Calculated properties

Cu2TlInSe4 (#17), 2 + 2 superlattice
functional: PET-OMat-S (machine-learned potential)
V/N: 26.0 Å^3/atom

LaAgO3 (Ama2)
functional: HSE06
50th-percentile optical transition energy: 5.716 eV

CaCu2O3 (#59)
functional: HSE06
electronic density of states near the Fermi level (within about 0.4 eV): 0.200 states/eV per atom

Pd2AuZn (P4/mmm)
functional: PBEsol
ΔH_f: -0.33 eV per atom

ZrTaNbMoS8 (#8), 1 + 1 superlattice
functional: rev-vdW-DF2
ΔH_f: -1.19 eV per atom

Ti2Au (#139)
functional: PBEsol
single-crystal elastic constant C33: 176.7 GPa
single-crystal elastic constant C44: 98.50 GPa
ν (Hill average): 0.337
longitudinal wave velocity of the polycrystalline aggregate: 4.773 km s⁻¹
transverse wave speed c_T in a polycrystalline solid: 2.365 km s⁻¹
elastic-constant Debye temperature T_D: 310.0 K

Y2FeAu (#123)
functional: LDA (VWN)
electronic density of states near the Fermi level (within about 0.4 eV): 0.859 states/eV per atom

Lu2NiIrAl4 (#12), 2 + 2 superlattice
functional: r²SCAN
V/N: 17.5 Å^3/atom

L12 ZrIr3
functional: vdW-DF-C09
electronic density of states near the Fermi level (within about 0.4 eV): 0.747 states/eV per atom

Sc6BC (#13), 2 + 2 superlattice
functional: PET-OMat-S (machine-learned potential)
ΔH_f: -0.14 eV per atom

NbCuNi (#28), 2 + 2 superlattice
functional: PBEsol
density: 9.215 g/cm³
average nearest-neighbor distance ⟨d_NN⟩: 2.499 Å
unit cell dimension a: 4.793 Å
lattice parameter b: 6.751 Å
c: 4.793 Å
mean separation ⟨d⟩ between copper and its 6 closest neighbors: 2.393 Å

WNbSe2S2 (#156), 4 + 4 superlattice
functional: GFN1-xTB (tight binding)
electronic density of states near the Fermi level (within about 0.4 eV): 0.599 states/eV per atom

CaLaCu2Si4 (Amm2)
functional: vdW-DF3-opt2
remark: doubtful: it includes the strain energy of another functional's geometry
ΔH_f: -0.52 eV per atom

PtPdGe (#129)
functional: PET-OMat-S (machine-learned potential)
single-crystal elastic constant C11: 179.3 GPa
single-crystal elastic constant C12: 141.5 GPa
single-crystal elastic constant C13: 114.5 GPa
single-crystal elastic constant C33: 269.8 GPa
single-crystal elastic constant C44: -5.70 GPa
frequency of the highest optical mode at Γ in the computed cell: 266.4 cm⁻¹

Mg2Ga2S5, free-standing 2D crystal, two layers, parallel, S over a deeper S
functional: HISS
E_vac − E_CBM: 3.50 eV

CeAuGe (#186)
functional: PBEsol
V/N: 21.7 Å^3/atom
measured: volume = 22.79 Å³/atom (diffraction)

Co4Ni4N (I4/mmm), 1 + 1 superlattice
functional: r²SCAN
net spin moment: 1.03 μB per atom

Hf3Zr3FeSe2 (#189), 1 + 1 superlattice
functional: PBEsol
electronic density of states near the Fermi level (within about 0.4 eV): 0.759 states/eV per atom

Fe2Pt3Co (#123)
functional: PBEsol
net spin moment: 1.45 μB per atom

ZnHfO3 (#161)
functional: HSE06
remark: doubtful: two programs disagree under PBEsol
c: 14.30 Å

CsAg2BrCl2 (#63)
functional: r²SCAN
electron effective mass m*: 0.43 m_0

CoCuPtAl2 (#31), 2 + 2 superlattice
functional: v2-sregTM
electronic density of states near the Fermi level (within about 0.4 eV): 0.527 states/eV per atom

V2Ru3Ir3 (#166), 2 + 2 superlattice
functional: SOGGA
calculated band-gap energy: 0.00 eV

Mo3WS4Se4 (#6)
functional: rev-vdW-DF2
V/N: 19.3 Å^3/atom

ordered Ti3Ta0.5Nb0.5 (#11), 2 + 2 superlattice
functional: PET-OMAD-S (machine-learned potential)
remark: doubtful: it relaxed to a cell whose proportions differ from the given one's by over 8%
bulk elastic modulus: 124 GPa

GeZrO3 (#160)
functional: HSE06
V/N: 14.3 Å^3/atom

B2 MgLi (#221)
functional: r²SCAN
density: 1.287 g/cm³
average nearest-neighbor distance ⟨d_NN⟩: 2.970 Å
unit cell dimension a: 3.429 Å
mean separation ⟨d⟩ between lithium and its 8 closest neighbors: 2.970 Å

CdPbZr6 (#123), 1 + 1 superlattice
functional: PBEsol
electronic density of states near the Fermi level (within about 0.4 eV): 0.992 states/eV per atom

OsRuAl4 (#26), 1 + 1 superlattice
functional: r²SCAN
mean separation ⟨d⟩ between osmium and its 10 closest neighbors: 2.640 Å

LuHBr2 (P63/mmc)
functional: rev-vdW-DF2
ΔH_f: -1.66 eV per atom

Ti2Cu5Ni5 (Pmma), 2 + 2 superlattice
functional: PBEsol
electronic density of states near the Fermi level (within about 0.4 eV): 0.583 states/eV per atom
G_VRH: 77.48 GPa
E_VRH: 204.1 GPa
ν (Hill average): 0.317
longitudinal wave velocity of the polycrystalline aggregate: 5.834 km s⁻¹
transverse wave speed c_T in a polycrystalline solid: 3.018 km s⁻¹

B2AsP (#115), 3 + 3 superlattice
functional: DD-PBE0
photon energy at which the absorption coefficient reaches 10 μm⁻¹: 3.982 eV
reflectance at 589 nm: 25.98 %
RI at 589 nm: 3.079
extinction coefficient at 589 nm: 0.002
RI at 193 nm: 5.119
extinction coefficient at 193 nm: 3.436